DFT results

magnesium metagermanate ilmenite, ε_[1-100] = -1%, uniaxial; rigid-ion Morse (force field); volume per atom 9.9 Å^3/atom; vs experiment: unstrained MgGeO3 (R-3): volume = 9.67 Å³/atom (diffraction)
Hg2Cd2S2TeSe (Cm), R3m site ordering; DFT-PBEsol; volume per atom 28.2 Å^3/atom